Calculated properties

| Crystal | Space group | System | Theory | Remark | Result | experiment |
|---|---|---|---|---|---|---|
| monoclinic Ga2O3 | - | -4.5% biaxial strain in (001), no Poisson relaxation | HSE06 | - | calculated band gap 4.8 eV | unstrained Ga2O3 (C2/m): band gap 4.8 eV (approximate) |
| Hf3TaN4 | #25 | +2.25% axial strain in the [100] direction | r2SCAN+D3(BJ)-ATM | - | DOS near E_F (about ±0.2 eV) 0.301 states/eV per atom; elastic strain energy 8.949 meV atom⁻¹; longitudinal stress in uniaxial tension (+) or compression (−) 11.01 GPa | - |
| BaCaMg | P4/nmm | - | HSE06 | - | B_0 15 GPa | - |
| Nb2CSi | #194 | - | HSE06 | without LO-TO splitting | highest Γ-point phonon frequency 632 cm⁻¹ | - |
| AgLaCu | #129 | - | optB88-vdW | - | DOS near E_F (about ±0.2 eV) 0.889 states/eV per atom | - |
| AgInSTe | I212121 | - | MACE-MPA-0 (machine-learned potential) | - | Hill shear modulus 11.83 GPa; VRH Young's modulus 32.28 GPa; Poisson's ratio (Hill) 0.364; longitudinal sound velocity v_l (polycrystalline) 3.232 km s⁻¹; shear sound speed (polycrystalline) 1.493 km s⁻¹; elastic Debye temperature θ_D 161.3 K | - |
| BeZn2S2Te | #156 | - | HSE06 | - | calculated band gap 1.5 eV | - |
| Pb2CdSnTe4 | #160 | -1% axial strain in the [0001] direction | HISS | - | calculated band gap 0.7 eV | - |
| W2RuAg | Cmmm | - | optB88-vdW | - | calculated band gap 0.0 eV | - |
| MgTi2Cr | #123 | keeping the MgTi2Mo lattice | optB88-vdW | - | DOS near E_F (about ±0.2 eV) 1.192 states/eV per atom; average v_F 2.057 10⁵ m/s | - |
| Zr2Pt2GaSb | #122 | - | HSE06 | - | calculated smallest direct gap 1.413 eV | - |
| Ag2CuVTe4 | #111 | - | r2SCAN+SOC | - | formation energy from the elements -0.2 eV/atom | - |
| In4P3Sb | Amm2 | - | HSE06 | - | calculated band gap 0.3 eV | - |
| Sn3TeSe5 | #146 | +1.5% biaxial strain in (0001), no Poisson relaxation | LDA | - | lowest optical phonon frequency at Γ (imaginary shown as negative) 56.54 cm⁻¹ | - |
| La3FeSb | #99 | - | PBEsol+DMFT | - | calculated band gap 0.0 eV | - |
| Mg4Se3O | #215 | - | r2SCAN0 | - | V/N 21 Å^3/atom | - |
| CaPbCdO2Br2 | #8 | - | vdW-DF-C09 | - | calculated band gap 2.7 eV | - |
| Pb2HfOS3 | Immm | on the lattice of Ba2HfOS3 | r²SCAN | - | lowest optical phonon frequency at Γ (imaginary shown as negative) -133.3 cm⁻¹ | - |
| MgHgZn2S4 | #160 | - | HSE06 | - | V/N 22 Å^3/atom | - |
| In2MnHgF6 | Fm-3m | - | PBEsol+U | doubtful | lowest optical phonon frequency at Γ (imaginary shown as negative) -100.1 cm⁻¹ | - |
| Sb2Al2N3P | #156 | - | LDA | - | formation energy from the elements -0.5 eV/atom | - |
| Ti3Cu3SiGe2 | #189 | - | HSE06 | - | lowest optical phonon frequency at Γ (imaginary shown as negative) 133.4 cm⁻¹ | - |
| CdGaAlSe3Te | P1 | - | HSE06 | - | calculated band gap 2.5 eV | - |
| AlBSb2 | #115 | - | HSE06 | - | density 5.032 g/cm^3; average nearest-neighbour interatomic distance 2.442 Å; a-axis length 3.991 Å; c lattice constant 11.66 Å; average Sb-site bond length (4 nearest neighbors) 2.477 Å | - |
| TiNb3Cu2Al6 | #160 | - | r2SCAN+D3(BJ)-ATM | - | DOS near E_F (about ±0.4 eV) 0.450 states/eV per atom; ΔH_mix relative to Nb2CuAl3 (R-3m) and Ti2CuAl3 (R-3m) 8.063 meV atom⁻¹ | - |
| Mg3HgO4 | #187 | - | SevenNet-l3i5 (machine-learned potential) | without LO-TO splitting | highest Γ-point phonon frequency 526 cm⁻¹ | - |
| ThSeF2 | #59 | keeping the ThSF2 lattice | revM06 | - | calculated band gap 5.2 eV | - |
| Na2ZnSiS2Se2 | #42 | - | HSE06 | - | calculated smallest direct gap 2.561 eV | - |
| Heusler NbCo2Al | #225 | +1.6% biaxial strain in (001), no Poisson relaxation | WC | - | net magnetization 0.5 Bohr magnetons per atom | unstrained NbCo2Al (Fm-3m): saturation moment per atom 0.3375 μB |
| AgHg2AlTe4 | I-42m | at 3 GPa | GGA-PBEsol | - | calculated band gap 0.3 eV | - |
| ScBrCl2 | P1 | - | r2SCAN+D3(BJ) | - | V/N 27 Å^3/atom | - |
| Ta2WGe2Si4 | #21 | - | BEEF-vdW | - | formation energy from the elements -0.2 eV/atom | - |